Al4PAs3 (No. 25), +0.75% biaxial strain in the (001) plane by r2SCAN meta-GGA => volume per atom 22.4 Å³ per atom
lithium chloride (No. 186) by DFT (PBE) => volume per atom 21.0 Å³ per atom [observed: LiCl (Fm-3m): volume 17.00 Å³/atom (diffraction)]
yttrium lutetium oxide (YLuO3) (No. 156), +1.2% biaxial strain in the (0001) plane by PET-OMAD-S (machine-learned potential) => volume per atom 13.4 Å³ per atom
magnesium mercury sulfide (MgHgS2) (No. 160), +3% biaxial strain in the (0001) plane by PET-MAD-S 1.6 (machine-learned potential) => volume per atom 25.2 Å³ per atom
zirconium platinum silicide (ZrPt3Si4) (No. 6), +3% biaxial strain in the (001) plane by DFT (PBEsol) => volume per atom 16.2 Å³ per atom
KSrTiBiO6 (No. 216) by SevenNet-0 (machine-learned potential) => volume per atom 13.7 Å³ per atom
Ag2PdGeO4 (No. 119) by AM05 => volume per atom 12.1 Å³ per atom
molybdenum diphosphide (No. 194) by PET-MAD-S 1.6 (machine-learned potential) => volume per atom 14.9 Å³ per atom
Zn2SeTe (R3m) by DFT (PBEsol) => volume per atom 25.1 Å³ per atom
magnesium zinc oxide (Mg3Zn5O8) (No. 156) by DFT (PBEsol) => volume per atom 11.8 Å³ per atom
lithium bismuth niobium oxide (Li2BiNbO6) (No. 146) by WC => volume per atom 11.1 Å³ per atom
gallium(III) phosphide by SevenNet-0 (machine-learned potential) => volume per atom 20.9 Å³ per atom [observed: volume 20.24 Å³/atom (diffraction)]